Computed values

Within DFT-PBE, CaMnO3 (Pnma) (spins alternating (001) planes) is found to have a mean atomic volume of 10.6 Å³/atom.

Sr2PbSnO6 (Fm-3m, No. 225) was studied in DFT-PBEsol, where its mean atomic volume equals 14.2 Å³/atom.

Within SevenNet-l3i5+D3(BJ) (machine-learned potential), ordered Mg0.25Zn0.75Te (P3m1, No. 156) is found to have a mean atomic volume of 29.6 Å³/atom.

Within SevenNet-0+D3(BJ) (machine-learned potential), BiVC2 (P6_3mc, No. 186) (+1.2% biaxial strain in the (0001) plane) (remark: doubtful: it relaxed to a cell whose proportions differ from the given one's by over 8%) is found to have a mean atomic volume of 14.8 Å³/atom.

TiV3O8 (Imm2, No. 44) was studied in DFT-PBE, where its mean atomic volume equals 10.2 Å³/atom.

Within PET-OMat-S (machine-learned potential), SrCd2As2 (P-3m1) is found to have a mean atomic volume of 26.5 Å³/atom.

In the lab, SrTl (Pm-3m) shows a volume of 32.92 Å³/atom (diffraction). SrTl (Pm-3m) was studied in MACE-MPA-0 (machine-learned potential), where its mean atomic volume equals 34.9 Å³/atom.

Within SevenNet-l3i5 (machine-learned potential), Sr2NbTiO6 (P4/mmm, No. 123) is found to have a mean atomic volume of 13.0 Å³/atom.

When unstrained InAs (F-43m) is measured, the volume is 27.79 Å³/atom (diffraction). Within revPBE, WZ InAs (-4.5% biaxial strain in the (0001) plane) is found to have a mean atomic volume of 28.1 Å³/atom.

As measured, RbNbO3 (Amm2) has a volume of 13.63 Å³/atom (300 K, diffraction). Within DFT-PBEsol, perovskite-type RbNbO3 (Amm2, No. 38) is found to have a mean atomic volume of 13.4 Å³/atom.

Within PBE+U, Cu2Mn3SbO8 (R-3m, No. 166) is found to have a mean atomic volume of 11.9 Å³/atom.

Within MACE-MPA-0 (machine-learned potential), Sc3YAl2N6 (C2/m, No. 12) is found to have a mean atomic volume of 11.2 Å³/atom.